Calculated properties

## CaCo2O6 (P-31m), +0.75% uniaxial strain along [11-20]
r²SCAN+rVV10 results
spin polarisation near the Fermi level: -100 %
largest spin moment on one atom: 1.089 μB

## Y4NbV3Si4 (I-42m)
r²SCAN results
remark: doubtful
spin polarisation near the Fermi level: 14.16 %
largest spin moment on one atom: 1.129 μB

## KTiF2BrCl (I4/mmm)
r²SCAN results
spin polarisation near the Fermi level: 99.59 %
largest spin moment on one atom: 0.813 μB
energy of mixing from KTiF2Cl2 and KTiF2Br2 in the P4/mmm structure: 4.042 meV/atom

## ZrMoS3Te (P3m1)
r²SCAN+D3(BJ) results
spin polarisation near the Fermi level: 46.35 %

## MnGa2Sn6 (P-62m)
GGA-PBEsol results
remark: not the ground state; doubtful
spin polarisation near the Fermi level: -13.25 %

## Mg3Sc4Rh (P4/mmm)
r²SCAN+rVV10 results
spin polarisation near the Fermi level: 4.83 %

## NiPt3 (Pm-3m), on the lattice of TaPt3
GGA-PBEsol results
remark: doubtful
spin polarisation near the Fermi level: -45.69 %

## Nd2PtPdP2 (P-6m2), on the lattice of La2PtPdP2
GGA-PBEsol results
spin polarisation near the Fermi level: 92.17 %
largest spin moment on one atom: 3.203 μB

## TiN (Pm-3m)
GGA-PBEsol results
spin polarisation near the Fermi level: -12.54 %
largest spin moment on one atom: 0.134 μB
Drude plasma energy (mean over directions): 4.032 eV
resistivity times mean free path, ρλ (mean over directions): 9.987 10⁻¹⁶ Ω m²
measured: TiN (Fm-3m): plasma energy = 7 eV

## CoCu2In2 (P3m1), at 4 GPa
BLYP results
remark: doubtful
spin polarisation near the Fermi level: -25.24 %
largest spin moment on one atom: 0.495 μB

## PrMn2Ge2 (I4/mmm)
HSE06 results
spin polarisation near the Fermi level: -26.50 %
largest spin moment on one atom: 3.731 μB
measured: ordered moment = 3.23 μB (for Mn, 10 K, neutron diffraction)

## TiSTe (P-6m2), on the lattice of MoSTe
r²SCAN+D3(BJ) results
remark: doubtful
spin polarisation near the Fermi level: 46.18 %
largest spin moment on one atom: 0.445 μB

## CoGe2 (Pnnm), on the lattice of IrGe2
GAM results
remark: doubtful
spin polarisation near the Fermi level: 12.51 %

## CuFeSb (P4/nmm)
GGA-PBEsol results
spin polarisation near the Fermi level: -13.59 %
shear modulus (Hill average): 50.16 GPa
Young's modulus (Hill average): 131.6 GPa
elastic constant C11: 167.8 GPa
elastic constant C12: 100.7 GPa
elastic constant C13: 75.75 GPa

## CaZrCo2 (P4/mmm)
HSE06 results
spin polarisation near the Fermi level: -23.66 %
largest spin moment on one atom: 1.742 μB

## Sc3CoIn2 (P4/mmm), +2.4% biaxial strain in the (110) plane
HSE06 results
remark: doubtful
spin polarisation near the Fermi level: 7.62 %
energy relative to the unstrained cell: 10.94 meV/atom